SevenNet-0 (machine-learned potential) predicts that In2 Pd6 Sb1 Sn1 (space group P-6m2, no. 187) has a volume of 19.4 Å³ per atom.

r²SCAN+D3(BJ) predicts that C20 F18 N4 (space group P-1, no. 2) has a volume of 11.6 Å³ per atom.

DFT-PBEsol gives Hg1 Se2 Sn1 (space group I-42d, no. 122) a volume of 32.9 Å³ per atom.

DFT-PBEsol gives Cu6 Mn1 Ni5 (space group Immm, no. 71) a volume of 11.0 Å³ per atom.

DFT (r2SCAN) predicts that Be3 Mg1 S3 Se1 (space group Pmm2, no. 25) has a volume of 17.0 Å³ per atom.

SevenNet-l3i5 (machine-learned potential) gives In1 Lu5 N6 (space group C2/m, no. 12) a volume of 13.3 Å³ per atom.

HSE06+D3 predicts that HgCl2 (space group Pnma) has a volume of 29.3 Å³ per atom. Measurements on it find a volume of 27.37 Å³/atom (diffraction).

DFT (LDA) predicts that cubic Na3SbSe4 (space group I-43m, no. 217) has a volume of 24.3 Å³ per atom. Measurements on it find a volume of 26.38 Å³/atom (diffraction).